SrMnTeO6 [P312], (11-20) face, film 7.6 angstroms in thickness
functional: HSE12
largest spin moment on one atom: 2.772 μB

grattarolaite (Fe3PO7)
functional: PBEsol
remark: not the ground state
largest spin moment on one atom: 3.712 μB
experiment: ordered moment = 4.3 μB (rhombohedral, non-centrosymmetric, powder, for Fe)

Ca2MnI6 [P-31m]
functional: HSE06
largest spin moment on one atom: 4.554 μB

Rb2OsF6 [P-3m1]
functional: r2SCAN
largest spin moment on one atom: 1.196 μB

BaMo2F8 [Immm]
functional: HSE06
remark: not the ground state
largest spin moment on one atom: 1.936 μB

K2LiCrF6 [Fm-3m]
functional: PBEsol+U
largest spin moment on one atom: 2.865 μB

MnAlSi [Pnma], (010) surface, 4.5 Å film
functional: HSE06
largest spin moment on one atom: 3.655 μB

Cs2IrCl4Br2 [I4/mmm], (100) surface, 3.7 Å film
functional: HSE12
largest spin moment on one atom: 0.701 μB

Gd2SCl4 [C2/c]
functional: TM
largest spin moment on one atom: 6.758 μB

TlCdCrCl6 [P312], (11-20) face, film 9.7 angstroms in thickness
functional: optB88-vdW
largest spin moment on one atom: 2.792 μB

CdNiC2O6 [R-3]
functional: r2SCAN+rVV10
largest spin moment on one atom: 1.711 μB

SrFeO2Cl [C2/m], (110) face, film 10.8 angstroms in thickness
functional: PBEsol
remark: not the ground state
largest spin moment on one atom: 3.561 μB

copper(II) hexafluorozirconate [C2/m], (100) face, film 8.6 angstroms in thickness
functional: PBEsol
largest spin moment on one atom: 0.721 μB

Ba2FeBiO6 [Fm-3m], (110) surface, 8.7 Å film
functional: HSE06
remark: not the ground state
largest spin moment on one atom: 4.136 μB

Mn2NiO8 [P-3], sheet, 2 layers
functional: LDA+U
largest spin moment on one atom: 1.658 μB

PdRuF6 [R-3], Os substitutional on Ru (OsRu), 1 of 4 replaced
functional: r2SCAN-L
largest spin moment on one atom: 1.458 μB